Simulation summary

r²SCAN gives tetragonal vanadium pentasulfide in I4/mmm a density of states within about 0.2 eV of the Fermi energy of 0.626 states/eV per atom. PBE gives titanium nitride a density of states within about 0.2 eV of the Fermi energy of 0.429 states/eV per atom, an average Fermi velocity of 6.954 10⁵ m/s, a VRH shear modulus G of 189.2 GPa, an E<sub>Hill</sub> of 462.5 GPa, a c<sub>11</sub> of 584.4 GPa and a c<sub>12</sub> of 124.0 GPa. Experimentally, it has a shear modulus of 192 GPa (cubic), a Young's modulus of 343 GPa, a C11 of 625 GPa (cubic) and a C12 of 165 GPa (cubic). WC predicts that rock-salt hafnium nitride (+2.4% (001) biaxial strain) has a density of states within about 0.2 eV of the Fermi energy of 0.307 states/eV per atom and an average Fermi velocity of 10.65 10⁵ m/s. PBEsol gives rhombohedral PbZnTe<sub>2</sub> in R-3m a density of states within about 0.2 eV of the Fermi energy of 0.206 states/eV per atom and an average Fermi velocity of 6.051 10⁵ m/s. PBE gives rhombohedral TaNbCN in R3m a density of states within about 0.2 eV of the Fermi energy of 0.291 states/eV per atom, an average Fermi velocity of 7.712 10⁵ m/s, a directionally averaged bare plasma frequency of 6.835 eV, an in-plane Drude plasma frequency of 7.787 eV, an ω<sub>p</sub> ∥ c of 4.344 eV and a ρ × λ (directional average) of 8.924 10⁻¹⁶ Ω m². LDA predicts that TiMo in Cmmm (+2.25% shear strain between [100] and [010]) has a density of states within about 0.2 eV of the Fermi energy of 1.065 states/eV per atom, an average Fermi velocity of 4.934 10⁵ m/s, a strain energy E<sub>s</sub> of 1.213 meV/atom and a shear stress σ<sub>s</sub> of 1.106 GPa. LDA gives FeNiB2 in Imma a density of states within about 0.2 eV of the Fermi energy of 0.485 states/eV per atom, a spin polarisation near the Fermi level of -32.43 % and a largest atomic spin magnetic moment of 0.674 μ_B. vdW-DF2 predicts that orthorhombic NbSnO<sub>4</sub> in Cmmm (under 3 GPa pressure) has a density of states within about 0.2 eV of the Fermi energy of 0.299 states/eV per atom. PBEsol gives tetragonal CeB<sub>2</sub>C<sub>2</sub> in P4/mbm a density of states within about 0.2 eV of the Fermi energy of 0.862 states/eV per atom and a largest atomic spin magnetic moment of 0.000 μ_B. When it is measured, the ordered moment is 1.5 μB (for Ce, 4.7 K, neutron powder diffraction). PBEsol gives PdCoO<sub>2</sub> delafossite (remark: doubtful) a density of states within about 0.2 eV of the Fermi energy of 0.211 states/eV per atom. PBE gives orthorhombic VGeSi in F222 (+2.4% (010) biaxial strain) a density of states within about 0.2 eV of the Fermi energy of 0.717 states/eV per atom, a strain energy E<sub>s</sub> of 17.68 meV/atom and a mean biaxial stress (tension positive) of 8.021 GPa. PBEsol predicts that rhombohedral ZrHfCN in R3m has a density of states within about 0.2 eV of the Fermi energy of 0.238 states/eV per atom and an average Fermi velocity of 8.528 10⁵ m/s. r²SCAN predicts that IrNiSi2 in Pmn21 has a density of states within about 0.2 eV of the Fermi energy of 0.151 states/eV per atom. PBEsol predicts that Sr2CoMoO6 in Fm-3m, #225 (at 4.5 GPa) has a density of states within about 0.2 eV of the Fermi energy of 0.405 states/eV per atom, a spin polarisation near the Fermi level of -92.94 % and a largest atomic spin magnetic moment of 2.629 μ_B. rVV10 predicts that a nanosheet of PbSnSe<sub>2</sub>Te (remark: doubtful: the average over energy may be far from the value at the Fermi level itself, and can even change the other way) has a density of states within about 0.2 eV of the Fermi energy of 0.479 states/eV per atom. PBEsol predicts that trigonal Mn<sub>6</sub>O in P-31m (+1.5% [0001] uniaxial strain) has a density of states within about 0.2 eV of the Fermi energy of 1.204 states/eV per atom, a strain energy E<sub>s</sub> of 2.215 meV/atom and an applied uniaxial stress (σ > 0 for tension) of 4.310 GPa.